Calculated properties

formula & space group & case & functional & remark & result & lab value \\
\hline
HfGe$_3$O$_8$ & I4/mmm & - & HSEsol & - & computed smallest valence-to-conduction band gap at the same k-point 0.992 eV & - \\
lead selenite & - & ultrathin sheet, in-plane ε$_{xx}$ = ε$_{yy}$ = +1.5% & PBE0@PBE & - & computed energy band gap 5.60 eV & - \\
cobalt nickel silicide Co$_3$NiSi$_8$ & C2/m & under uniaxial strain of +2% in the [100] direction & PET-OMat-S (machine-learned potential) & - & E(ε) − E(0) 2.547 meV/atom; σ$_{uniaxial}$ (tensile > 0) 3.039 GPa & - \\
15R-zinc sulfide & R3m & - & Stillinger-Weber (force field) & - & ΔE relative to P63mc 0.00 meV/atom & - \\
Cd2PCl & R3m & on the lattice of Cd2AsCl & PBE+D3(BJ) & - & bulk modulus K 24 GPa & - \\
zirconium hafnium carbide ZrHf$_3$C$_4$ & R-3m & - & PET-MAD-S 1.6 (machine-learned potential) & - & ΔH$_f$ -1.11 eV/atom & - \\
WMoS$_2$Se$_2$ & Pm & - & DFT (PBEsol) & - & computed energy band gap 0.77 eV & WMoS2Se2 (alloy, P63/mmc): optical gap = 1.74 eV (nanostructure, UV-Vis absorbance) \\
TiTaO4 & Pmn21 & - & SCAN & - & computed energy band gap 0.00 eV & - \\
indium copper bismuth antimonide InCu$_2$BiSb$_2$ & R3m & - & PET-OMat-S (machine-learned potential) & - & shear modulus (VRH average) 10.64 GPa; Hill-averaged Young's modulus 29.96 GPa; C$_{11}$ 76.00 GPa; C$_{12}$ 46.67 GPa; C$_{13}$ 43.90 GPa; C$_{33}$ 68.32 GPa & - \\
gray tin (tin) & - & biaxially strained by -0.75% in the (001) plane & DFT (r2SCAN) & without LO-TO splitting & highest Γ-point phonon frequency 191 cm-1 & Sn (diamond cubic (alpha-Sn), Fd-3m): highest zone-centre phonon = 198 cm⁻¹ (film, 300 K, Raman spectroscopy) \\
Cd2InGaO5 & P63/mmc & - & DFT (LDA) & doubtful: the gap is so narrow that the bands may be crossed or inverted & computed smallest valence-to-conduction band gap at the same k-point 0.129 eV & - \\
gallium aluminum antimonide GaAl$_2$Sb$_3$ & I-4m2 & - & GLLB-SC & - & computed smallest valence-to-conduction band gap at the same k-point 1.294 eV & - \\
fluorite-type cobalt disilicide & Fm-3m & external pressure of 15 GPa & DFT (r2SCAN) & - & mean atomic volume 11.7 Å³/atom & CoSi2 (Fm-3m) at ambient pressure: volume = 12.87 Å³/atom (diffraction) \\
α-quartz SiO2 & P3221 & - & revPBE & - & mean atomic volume 13.8 Å³/atom & volume = 12.58 Å³/atom (298 K, diffraction) \\
BaFe2HfO6 & R3 & - & DFT (PBE) & - & directionally averaged hole effective mass (harmonic mean) 2.011 m_e; largest local magnetic moment (spin contribution) 3.738 μ_B & - \\
Fe$_2$CoNi intermetallic & I-4m2 & under uniaxial strain of -2.4% in the [110] direction & DFT (PBEsol) & - & mean atomic volume 10.7 Å³/atom & - \\